Computed values

Ag4AlTe2I3 in I-4m2 / r²SCAN / high-frequency dielectric constant ε∞ (r2SCAN) 5.77
Sr2CaAl2N4 in C2/c / r²SCAN / high-frequency dielectric constant ε∞ (r2SCAN) 5.14
α-PbO2-type germanium dioxide / r²SCAN / high-frequency dielectric constant ε∞ (r2SCAN) 4.11; vs expt.: GeO2 (P42/mnm): electronic permittivity 4.4 (along c)
LiCu3S2 in Pn-3m / r²SCAN / high-frequency dielectric constant ε∞ (r2SCAN) 11.93
LuIn(BO3)2 in R-3 / r²SCAN / high-frequency dielectric constant ε∞ (r2SCAN) 3.34
chalcopyrite MgSiAs2 in I-42d / r²SCAN / high-frequency dielectric constant ε∞ (r2SCAN) 8.69
Tl3HgCdTa3O14 in C2/c / r²SCAN / high-frequency dielectric constant ε∞ (r2SCAN) 6.13
ZnBeAlPN4 in Pna21 / r²SCAN / high-frequency dielectric constant ε∞ (r2SCAN) 4.54
Zn5S3F4 in C2221 / r²SCAN / high-frequency dielectric constant ε∞ (r2SCAN) 4.10
SrNiTeO6 in P312 / r²SCAN / high-frequency dielectric constant ε∞ (r2SCAN) 4.75
Zn2Sn3Ta2O13 in P21/c / r²SCAN / high-frequency dielectric constant ε∞ (r2SCAN) 4.36
BaCaSi in P4/nmm / r²SCAN / high-frequency dielectric constant ε∞ (r2SCAN) 15.45
PtGeSe in P213 / r²SCAN / high-frequency dielectric constant ε∞ (r2SCAN) 20.10
HgIn2GaSnP5 in C2 / r²SCAN / high-frequency dielectric constant ε∞ (r2SCAN) 11.13
WSi2P4 in R3m / r²SCAN / high-frequency dielectric constant ε∞ (r2SCAN) 12.00
Pb4Mg2Nb3SbO20 in Cm / r²SCAN / high-frequency dielectric constant ε∞ (r2SCAN) 5.62
ordered In0.3Al0.7Sb in C222 / r²SCAN / high-frequency dielectric constant ε∞ (r2SCAN) 11.18